Calculated properties

r2SCAN run on Hg2AuBi (F-43m) finished: electronic DOS in a window of about ±0.2 eV centered on the Fermi energy = 0.520 states/eV per atom, Fermi-surface average of v_F = 8.150 10⁵ m/s
PBEsol run on Hf3Ti3Al6C10 (P-3m1) finished: volume = 11 Å³ per atom
PBE run on Ca4CSeI2 (C2/m), on the lattice of Ca4CTeI2 finished: calculated E_g (direct) = 1.105 eV
PBE run on double perovskite MgBa2TeO6 (remark: without LO-TO splitting) finished: top zone-centre optical mode = 683 cm^-1; vs measured: highest zone-centre phonon = 724 cm⁻¹ (powder, Raman)
r2SCAN run on lead dioxide, sheet finished: calculated E_g (direct) = 2.003 eV
LDA run on LiCuIn2Se4 (I-4), (001) in-plane biaxial strain of -3.6% (remark: without LO-TO splitting) finished: top zone-centre optical mode = 442 cm^-1
optB88-vdW run on cesium strontium chloride (Cm), under uniaxial strain of -1.5% in the [100] direction (remark: doubtful) finished: volume = 36 Å³ per atom
revPBE run on InAl2N3 (Cm) finished: calculated bandgap energy = 1.6 eV
PBEsol+U run on perovskite rubidium manganese fluoride finished: calculated bandgap energy = 4.1 eV
MACE-MPA-0 (machine-learned potential) run on CSi2N4 (P21/m), under uniaxial strain of +2% in the [010] direction (remark: without LO-TO splitting) finished: top zone-centre optical mode = 950 cm^-1
PBEsol run on ordered GeS0.5Se0.5, sheet, +1% in-plane biaxial strain finished: ⟨d_NN⟩ = 2.440 Å, thickness t measured between outermost atomic centres = 2.484 Å, shortest bond length from Ge to its first coordination sphere = 2.368 Å, first-shell Ge bond distance (max.) = 2.648 Å
r2SCAN run on CuBiOTe (P4/nmm), +2% biaxial strain in the (100) plane, other dimensions held finished: elastic strain energy = 7.217 meV atom⁻¹, mean in-plane normal stress in the tension-positive convention = 3.006 GPa
r2SCAN run on Ba3MgP2O (P4/mmm) (remark: doubtful: it includes the strain energy of another functional's geometry) finished: enthalpy of formation = -1.4 eV atom⁻¹
PET-OMat-S+D3(BJ) (machine-learned potential) run on CdTeMoO6 (P-421m), (001) in-plane biaxial strain of +2.4% finished: elastic strain energy = 8.236 meV atom⁻¹, mean in-plane normal stress in the tension-positive convention = 3.717 GPa
r2SCAN run on MgFeCr4O8 (Imm2) finished: max. atomic spin moment m_s = 3.565 μ_B
PW91 run on ordered Hf1.5Zr0.5N (Amm2), at a pressure of 15 GPa finished: electronic DOS in a window of about ±0.2 eV centered on the Fermi energy = 0.435 states/eV per atom
PBEsol run on Ag3NbS4 (P-43m) finished: static relative permittivity = 6
PBE run on NbRu (P4/mmm) finished: volume = 16 Å³ per atom; vs measured: volume = 15.88 Å³/atom (diffraction)
PBEsol run on titanium diselenide, sheet, -1% in-plane biaxial strain finished: electronic DOS in a window of about ±0.2 eV centered on the Fermi energy = 0.330 states/eV per atom, elastic strain energy = 1.616 meV atom⁻¹, avg. in-plane σ_2D (tension > 0) = -0.834 N/m
SevenNet-l3i5 (machine-learned potential) run on Co4AgCu3 (I4/mmm), under uniaxial strain of +2.4% in the [001] direction finished: volume = 12 Å³ per atom
PBE run on TiSn3S8 (R-3m) finished: m_e* = 0.64 m_0
PBE+U run on NaCrRhO4 (Imma) finished: net spin moment = 0.0 μB per atom
Tersoff (force field) run on high quartz (silica), (0001) in-plane biaxial strain of -1.2% finished: volume = 14 Å³ per atom; vs measured: unstrained SiO2 (P6222): volume = 13.23 Å³/atom (diffraction)
PBEsol run on ordered Mg0.25Zn0.75Se0.5Te0.5 (P3m1), (0001) in-plane biaxial strain of +0.8% finished: m_e* = 0.13 m_0
SevenNet-l3i5 (machine-learned potential) run on FeTaS4 (Cmmm), (001) in-plane biaxial strain of +1% finished: elastic strain energy = 1.586 meV atom⁻¹, mean in-plane normal stress in the tension-positive convention = 1.436 GPa
rigid-ion Morse (force field) run on GeTiO4 (P-3m1), P-3m1 order with 62% unlike pairs finished: E − E(P-6m2 ordering) = 4.104 meV atom⁻¹
GLLB-SC run on ordered W0.5Mo0.5SeTe (P-6m2) finished: direction-averaged hole mass m_h (harmonic mean) = 0.618 m_0
BLYP run on NbVSiGe (Pmm2), at a pressure of 10 GPa finished: calculated bandgap energy = 0.0 eV
r²SCAN+rVV10 run on Li8GeO6 (R-3) finished: calculated E_g (direct) = 4.981 eV
AM05 run on InSbSe2 (P3m1), at the lattice parameters of AuSbSe2 finished: electronic DOS in a window of about ±0.2 eV centered on the Fermi energy = 0.797 states/eV per atom, Fermi-surface average of v_F = 3.001 10⁵ m/s
LDA+SOC run on fluorite-type cobalt disilicide (Fm-3m) finished: electronic DOS in a window of about ±0.2 eV centered on the Fermi energy = 0.341 states/eV per atom, Fermi-surface average of v_F = 7.509 10⁵ m/s
MS2 run on ordered Sn0.5Ge0.5O, sheet finished: calculated bandgap energy = 1.8 eV